First-principles data

Compound  Symmetry  Case  Theory  Remark  Computed electronic band gap [eV]  experimental value
YCuP2Se6  P-31c  -  GGA-PBEsol  -  0.75  -
ScAgGe2  P4/nmm  -  HSE03  -  0.00  -
CaIn2O4  I4/mmm  -  DSH  -  2.70  CaIn2O4 (orthorhombic, Pnma): band gap = 3.88 eV (powder, diffuse reflectance)
RbYIn2Br6  R3  +1.6% biaxial strain in the (10-10) plane  DFT-LDA  -  3.15  -
W2Ru5Cu  Amm2  -  optB88-vdW  -  0.00  -
MgZn2HgSe4  Ama2  -  HSE03  -  1.61  -
Zr4Ti4CdAg3  I4mm  -  HSE  -  0.00  -
Co2Ni2AlSn  Pmc2_1  same cell size and shape as Co2Ni2SnSi  GGA-PBEsol  -  0.00  -
Ga6AlP6As  R3m  pressure: 2 GPa  HSE  -  1.91  -
Se  C2221  +1% uniaxial strain along [100]  DFT-LDA  -  0.67  unstrained Se (hexagonal, P3121): band gap = 1.79 eV (polycrystal, 298 K, indirect, from fit to absorption edge, photovoltaic absorption edge)
CrCo  P4/mmm  -  HSE  -  0.00  -
Zr2Ru6C  Fm-3m  -  GGA-PBEsol  -  0.00  -
InAl5N6  P3m1  (0001) biaxial strain, ε = -2%  GGA-PBEsol  -  1.24  -
V2MoSe6  P-6m2  -  HSE  -  0.38  -
LuHfTi2N4  P2/m  -  GGA-PBEsol  -  0.00  -
MoMn2Al5  I4/mmm  ε_[100] = -3%, uniaxial  HSEsol  -  0.00  -
Ti2Pt6B  Fm-3m  -  MS2  -  0.00  -
BaSrO4  C2/m  -  GW (G0W0 from HSE06)  -  6.12  -
Hf2NbSi2Ge  Cmmm  on the lattice of Hf2VSi2Ge  GGA-PBEsol  -  0.00  -
CuHg2GaS4  C2  -  r²SCAN0  -  1.86  -
Cu3AsS4  Pc  -  GGA-PBEsol  doubtful: it relaxed to a cell whose proportions differ from the given one's by over 8%  0.00  Cu3AsS4 (phase not stated): band gap = 1.24 eV (298 K)
ScPtCo2  P4/mmm  ferromagnetic alignment  HISS  -  0.00  -
cesium monoantimonide  P2_1/c  -  HSE06@PBE  -  1.05  CsSb (P212121): band gap = 0.8 eV
USbBi  P4/nmm  (001) biaxial strain, ε = +3.6%  HSE  -  0.00  -